First-principles data

| Crystal | Symmetry | Method | Result | experiment |
|---|---|---|---|---|
| ZnWO4 | P2/c | SCAN | bulk modulus 165 GPa | bulk modulus 145 GPa (wolframite, powder, high-pressure x-ray diffraction) |
| Al2ZnO4 spinel | - | PBE0 | volume 9.4 Å³ per atom | volume 9.44 Å³/atom (diffraction) |
| monoclinic BaN6 | No. 11 | revPBE | lattice constant a 5.597 Å; lattice constant b 4.494 Å; lattice constant c 10.046 Å; cell angle β 98.73 degrees | a = 5.448, b = 4.399, c = 9.613 Å (single crystal, single-crystal X-ray diffraction, on the paper's own axes) |
| orthorhombic V4Ag11KO16 | No. 61 | DFT (r2SCAN) | cohesive energy 4.38 eV per atom | - |
| alpha-AlH3 | - | AM05 | volume 8.2 Å³ per atom | AlH3 (Pnnm): volume 9.52 Å³/atom (293 K, diffraction) |
| monoclinic In4P6S18 | No. 14 | DFT (PBE) | lattice constant a 7.770 Å; lattice constant b 10.695 Å; lattice constant c 18.564 Å; cell angle β 105.37 degrees | - |
| orthorhombic Sr4V2O21Se6 | No. 43 | revTPSS | energy of formation -1.77 eV per atom | - |
| alpha-GaTe | - | DFT (PBEsol) | highest phonon at Γ with LO-TO splitting 278 cm⁻¹ | - |
| Ba4Ge3S9Cl2 | P63 | revPBE+D3 | lattice constant a 9.744 Å; lattice constant c 12.003 Å | a = 9.82, c = 12.054 Å (293 K, diffraction) |
| tetragonal InAgS2 | - | BLYP | lattice constant a 6.064 Å; lattice constant c 11.730 Å | a = 5.828, c = 11.19 Å (chalcopyrite, L.T., 298 K) |
| AlB2-type YB2 | - | DFT (r2SCAN) | volume 12.1 Å³ per atom | volume 11.98 Å³/atom (diffraction) |
| tetragonal Au2Ti | No. 139 | RPBE | spin moment of Ti 0.54 μB | - |